First-principles data

crystal & symmetry & case & theory & remark & result & observed \\
\hline
orthorhombic Mn2SnS4 & No. 65 & +1.5% shear, axes [010] and [100] & r2SCAN meta-GGA & - & largest on-site spin moment 4.429 μB; E_strain 0.550 meV per atom; stress in shear 0.586 GPa & - \\
cubic Mn2CoAl & No. 216 & +3% shear, axes [110] and [001] & r²SCAN+rVV10 & doubtful: the run may have ended in a false, metastable or unconverged electronic or spin state & largest on-site spin moment 3.651 μB & - \\
cubic HfFeIrAl & No. 216 & same cell size and shape as HfFeIrIn & DFT-LDA & - & largest on-site spin moment 0.000 μB & - \\
RuBr3 & C2/m & - & DFT-LDA & - & largest on-site spin moment 0.762 μB & RuBr3 (BiI3-type honeycomb, R-3): ordered moment 0.74 μB (for Ru, 3 K, neutron powder diffraction) \\
rhombohedral MnSnF6 & No. 148 & - & r2SCAN meta-GGA & not the ground state & largest on-site spin moment 4.432 μB & - \\
rhombohedral AgCuF6 & No. 148 & - & rVV10 & doubtful: the run may have ended in a false, metastable or unconverged electronic or spin state & largest on-site spin moment 0.000 μB & - \\
rhombohedral Bi2CrAlO6 & No. 146 & same cell size and shape as Bi2CrGaO6 & DFT (PBEsol) & - & largest on-site spin moment 2.481 μB & - \\
orthorhombic Cu2SnSiO6 & No. 25 & +2.25% shear, axes [100] and [010] & PBEsol+SOC & not the ground state & largest on-site spin moment 0.600 μB; maximum absolute local orbital moment 0.064 μB & - \\
Ta2NbVS8 & Pmm2 & - & HSE03 & - & largest on-site spin moment 1.569 μB & - \\
cubic Ba2CrSbO6 & No. 225 & biaxially strained by +1.5% in the (111) plane & TASK & - & largest on-site spin moment 2.868 μB & - \\
orthorhombic MnAlF5 & No. 71 & biaxially strained by +2.4% in the (100) plane, cell otherwise fixed & r2SCAN meta-GGA & - & largest on-site spin moment 4.427 μB; E_strain 10.95 meV per atom; ⟨σ∥⟩ (tension positive) 5.670 GPa & unstrained MnAlF5 (phase not stated): ordered moment 4.05 μB (for Mn, 1.2 K) \\
rhombohedral NiO & No. 166 & -3% [1-100] uniaxial strain, lateral dimensions fixed & r²SCANh & - & largest on-site spin moment 1.662 μB; E_strain 9.743 meV per atom; uniaxial stress (tension positive) -11.85 GPa & unstrained NiO (NaCl type, rhombohedrally distorted, R-3m): ordered moment 1.8 μB (for Ni) \\